{"formula": "YGaN2", "sg": "P-4m2", "xc": "GW (G0W0 from PBEsol)", "calculated Eg^dir [eV]": 2.640}
{"formula": "MgZnO2", "sg": "P-4m2", "xc": "DFT-PBE", "calculated Eg^dir [eV]": 1.890, "lab value": "MgZnO2 (alloy, P63mc): band gap 4.5 eV (film)"}
{"formula": "AlBP2", "sg": "P3m1", "case": "+0.5% biaxial strain in the (11-20) plane", "xc": "HSE06@PBE", "calculated Eg^dir [eV]": 2.063}
{"formula": "zinc-blende AlP", "sg": "F-43m", "case": "at 3 GPa", "xc": "GW (G0W0 from PBEsol)", "calculated Eg^dir [eV]": 4.428, "lab value": "AlP (zincblende, F-43m) at ambient pressure: smallest direct gap 3.62 eV (298 K)"}
{"formula": "ScAlN2", "sg": "P3m1", "xc": "DFT (LDA)", "calculated Eg^dir [eV]": 3.220}
{"formula": "K2Te", "sg": "Fm-3m", "xc": "PBE+D3(BJ)", "calculated Eg^dir [eV]": 2.255}
{"formula": "RbLuS2", "sg": "R-3m", "xc": "DFT (LDA)", "calculated Eg^dir [eV]": 2.826}
{"formula": "CSi7", "sg": "I-42m", "xc": "DFT-PBEsol", "calculated Eg^dir [eV]": 0.247}
{"formula": "rutile-type ZnF2", "case": "+3% biaxial strain in the (001) plane, other dimensions held", "xc": "HSE06@PBE", "calculated Eg^dir [eV]": 6.097, "lab value": "unstrained ZnF2 (P42/mnm): band gap 7.0 eV"}
{"formula": "CsCl-type RbBr", "sg": "Pm-3m", "case": "on the lattice of CsBr", "xc": "DFT-PBEsol", "calculated Eg^dir [eV]": 3.803, "lab value": "unstrained RbBr (Fm-3m): band gap 7.7 eV (single crystal)"}
{"formula": "zinc blende AlAs", "sg": "F-43m", "case": "at 1.5 GPa", "xc": "rVV10", "calculated Eg^dir [eV]": 1.709, "lab value": "AlAs (F-43m) at ambient pressure: smallest direct gap 3.02 eV"}
{"formula": "B3As2Bi", "sg": "P3m1", "xc": "DFT-HSE06", "calculated Eg^dir [eV]": 1.414}
{"formula": "AlBNP", "sg": "P3m1", "case": "-1% uniaxial strain along [1-100]", "xc": "DFT-HSE06", "calculated Eg^dir [eV]": 2.165}
{"formula": "Nowotny–Juza LiZnP", "case": "-1.5% uniaxial strain along [001], other dimensions held", "xc": "PBE0", "calculated Eg^dir [eV]": 3.168}
{"formula": "AlSb", "sg": "F-43m", "case": "+3% uniaxial strain along [110]", "xc": "DFT-PBE", "calculated Eg^dir [eV]": 1.313, "lab value": "unstrained AlSb (F-43m): smallest direct gap 2.3 eV"}
{"formula": "Cs2AgBiBr6 double perovskite", "xc": "DFT-HSE06", "calculated Eg^dir [eV]": 3.214, "lab value": "Cs2AgBiBr6 (Fm-3m): smallest direct gap 2.5 eV (film, optical absorption)"}